Simulation summary

Compound & Symmetry & System & measured & Method & Remark & Result \\
\hline
NdHf$_3$S$_6$ & No. 141 & - & - & r2SCAN+rVV10 & - & volume 22.1 Å³ per atom \\
K3BaHf2W2O12 & P-4m2 & - & - & r2SCAN, from the Fermi surface & - & mean plasma frequency 2.67 eV \\
BaCa2MgCd5AsP5 & P3m1 & - & - & r2SCAN & - & density-of-states mass of the electrons 0.22 mₑ; density-of-states mass of the holes 0.98 mₑ; electrons' least distance to the next band, among the states near their edge 0.05 eV; electron mass in the lightest direction 0.19 mₑ; electron mass in the heaviest direction 0.44 mₑ; distance from the electrons' edge to the other spin's 0.00 eV \\
Li4TeO5 & I4/m & - & Li4TeO5 (P-1): volume 9.12 Å³/atom (diffraction) & r2SCAN & - & volume 9.2 Å³ per atom \\
MgHgSe2 & I-42d & temperature: 300 & - & Boltzmann equation in PET-MAD, on a structure that the potential relaxed and DFT didn't & - & mean lattice thermal conductivity at 300 K by the Boltzmann equation in a learned potential 0.74 W/(m K); lattice thermal conductivity in its best direction at 300 K by the Boltzmann equation in a learned potential 0.74 W/(m K); lattice thermal conductivity in its worst direction at 300 K by the Boltzmann equation in a learned potential 0.74 W/(m K); ratio of the best direction's lattice thermal conductivity to the worst's at 300 K by the Boltzmann equation in a learned potential 1.00; mean lattice thermal conductivity with one isotope of each element at 300 K by the Boltzmann equation in a learned potential 0.75 W/(m K); mean width of the phonons, as a share of their frequency, at 300 K by the Boltzmann equation in a learned potential 5.57 % \\
Nb$_2$VGe$_2$ & No. 127 & - & - & PBEsol & - & shear modulus 104 GPa; Young's modulus 263 GPa \\
vanadium oxytrifluoride (VOF$_3$) & No. 63 & - & - & r2SCAN+U+rVV10 & - & theoretical least direct gap 3.46 eV \\
orthorhombic lead antimonate & No. 46 & - & - & PBEsol & - & bulk modulus 120 GPa \\
LiPdAg$_6$ & No. 225 & - & - & r2SCAN & - & net moment 0.00 μB per atom \\
MgGa2N2 & R-3m & - & - & HSE06 & - & volume 11.6 Å³ per atom \\
HfTa$_9$Nb$_2$C$_6$ & No. 157 & - & - & r2SCAN, intrinsic part, bands filled at 300 K & two meshes differ by 13 & spin Hall conductivity in r2SCAN with the spin along its own flow 13 ħ/e S/cm \\
NaCuSeF & No. 129 & - & - & r2SCAN+rVV10 & - & contrast of the reflectance between polarisations at 1064 nm 62 points \\
NbTcB3 & Cmcm & (111) surface & - & r2SCAN & - & work function 4.53 eV \\
ThZrRu2 & Fm-3m & - & - & PBEsol & - & energy of formation -0.35 eV per atom \\
SbBrF$_2$ & No. 14 & - & - & r2SCAN+D4 & - & energy of formation -1.87 eV per atom \\
gold monosulfide (AuS) & No. 14 & temperature: 600, bands: hse06, carriers: holes, doping: 19 & - & strained cells' levels (r2SCAN, without spin-orbit coupling) & - & holes' deformation potential 3.1 eV \\